Calculated properties

Within r2SCAN+D3(BJ), AgAlSe2 in P3m1 is found to have a softest optical mode frequency at q = 0 (negative if unstable) of 45.56 1/cm, a ⟨ε∞⟩ of 8.178 and a direction-averaged n(0) of 2.860. Measurements on AgAlSe2 (chalcopyrite, I-42d) find a refractive index of 2.47.

W₆RuCo in No. 200 was studied in PET-OMat-S (machine-learned potential), where its compression modulus equals 270 GPa.

Sc₄Zn₃Si in No. 166 was studied in PBEsol (remark: without LO-TO splitting), where its highest-frequency Γ mode without LO–TO splitting equals 307 1/cm.

Zr₆Ga₂Al in No. 189 was studied in r²SCAN, where its volume per atom equals 20.9 Å³ per atom.

Ga₅AlN₆ in No. 156 was studied in optB88-vdW, where its calculated direct band gap equals 2.213 eV.

Within PBEsol, WHfO₄ in No. 44 (remark: doubtful) is found to have a ΔHf of -2.32 eV per atom.

GeSi₉C₂ in No. 25 (+0.8% uniaxial strain along [100]) was studied in revTPSS, where its D(E) averaged from about 0.4 eV below to about 0.4 eV above EF equals 0.061 states/eV per atom.

Within PBEsol, MgPb2SnTe2S2 in P2/m is found to have a volume per atom of 27.3 Å³ per atom.

zinc oxide in No. 156 was studied in PET-OMat-S (machine-learned potential), where its volume per atom equals 12.4 Å³ per atom. In the lab, ZnO (P63mc) shows a volume of 11.80 Å³/atom (diffraction).

Ti₄Pd₃PtGe₄ in No. 215 was studied in r²SCAN (remark: doubtful), where its εs equals 24.3.

Within HSE06, BaGeO3 in R-3 (-0.5% biaxial strain in the (11-20) plane) is found to have a calculated Eg of 5.11 eV.

In₃AlNP₃ in No. 8 (+5.4% shear strain between [001] and [010]) was studied in MACE-MPA-0 (machine-learned potential), where its softest optical mode frequency at q = 0 (negative if unstable) equals 57.25 1/cm.

Cd4S2SeTe in Amm2 was studied in vdW-DF-C09, where its θD from the mean sound velocity equals 157.7 K.

Os₂O₅ in No. 12 was studied in PBEsol, where its ΔHf equals -0.93 eV per atom.

6H-SiC in P63mc (at 7.5 GPa) was studied in r²SCAN, where its volume per atom equals 10.0 Å³ per atom. Experiment gives SiC (6-layer polytype, P63mc) at ambient pressure a volume of 10.36 Å³/atom (diffraction).

TiPd₇ in No. 225 (+1.5% biaxial strain in the (001) plane) was studied in r2SCAN+SOC, where its D(E) averaged from about 0.2 eV below to about 0.2 eV above EF equals 0.976 states/eV per atom, its strain-induced change in total energy equals 3.046 meV/atom and its mean biaxial stress (tension positive) equals 2.288 GPa.

Zn₃CdAs₄P₄ in No. 1 was studied in HSE06, where its volume per atom equals 21.1 Å³ per atom.

Within r²SCAN, Mg₃ZnO₄ in No. 44 is found to have a ΔHf of -2.63 eV per atom.

TiTaInC in No. 186 was studied in r²SCAN, where its density equals 9.742 g/cc, its mean distance to the closest neighbouring atom equals 2.355 Å, its a equals 3.119 Å, its c lattice constant equals 14.39 Å and its average nearest-neighbor distance at the 3-coordinate Ta site equals 2.189 Å.

Ga₄SeTe₅ in No. 166 was studied in rVV10, where its calculated Eg equals 0.00 eV.

Within PET-OMat-S (machine-learned potential), LaAg₃Al₂ in No. 191 is found to have a ΔHf of -0.29 eV per atom.

Within r²SCAN, chalcopyrite copper gallium telluride is found to have a softest optical mode frequency at q = 0 (negative if unstable) of 59.71 1/cm, an orientation-averaged phonon thermal conductivity at 300 K of 12.21 W m-1 K-1, a lattice thermal conductivity perpendicular to the c axis at 300 K of 12.06 W m-1 K-1, a κL,c(300 K) of 12.52 W m-1 K-1 and an average κL at 300 K (isotopically pure) of 12.49 W m-1 K-1. Experimentally, it has a thermal conductivity of 0.064 W/(cm K) (chalcopyrite) and a thermal conductivity of 8 W/(m K) (polycrystal, 295 K, laser flash with Dulong-Petit heat capacity).

sodium peroxide in No. 71 was studied in BLYP, where its directional harmonic mean hole mass ⟨1/mh*⟩⁻¹ equals 3.106 mₑ.

Within HISS+SOC, cubic barium zirconate in No. 221 (+4.5% shear strain between [110] and [001]) is found to have a calculated direct band gap of 5.490 eV. In experiments on unstrained BaZrO3 (cubic perovskite, Pm-3m), the smallest direct gap is 4.86 eV (UV-visible transmittance).

Within HSEsol, CsZn₄P₃ in No. 123 is found to have a calculated Eg of 0.80 eV.

Within PBEsol, Rb₂AuF in No. 166 is found to have a compression modulus of 18 GPa.

VPt in No. 221 (on the lattice of VRu) was studied in HSE06 (remark: without LO-TO splitting), where its highest-frequency Γ mode without LO–TO splitting equals 249 1/cm.

Within PBEsol, CaRu₂Zn₂B in No. 123 is found to have a D(E) averaged from about 0.2 eV below to about 0.2 eV above EF of 0.669 states/eV per atom, a Voigt–Reuss–Hill shear modulus of 56.68 GPa, an isotropic Young's modulus in the Voigt–Reuss–Hill (VRH) scheme of 147.9 GPa, a single-crystal elastic constant C11 of 305.6 GPa, a single-crystal elastic constant C12 of 48.04 GPa and a single-crystal elastic constant C13 of 69.79 GPa.

barium triselenide in No. 41 was studied in PET-OMAD-S (machine-learned potential), where its frequency of the highest optical mode at Γ in the computed cell equals 251.6 1/cm.

BaPbI in No. 166 (+2% uniaxial strain along [11-20]) was studied in HSEsol, where its calculated Eg equals 0.00 eV.

H₂Hg₂O₃ in No. 164 was studied in r2SCAN+D3(BJ), where its ΔHf equals -0.56 eV per atom.

Within r2SCAN+rVV10, TaCo₂In in No. 225 is found to have a volume per atom of 14.2 Å³ per atom.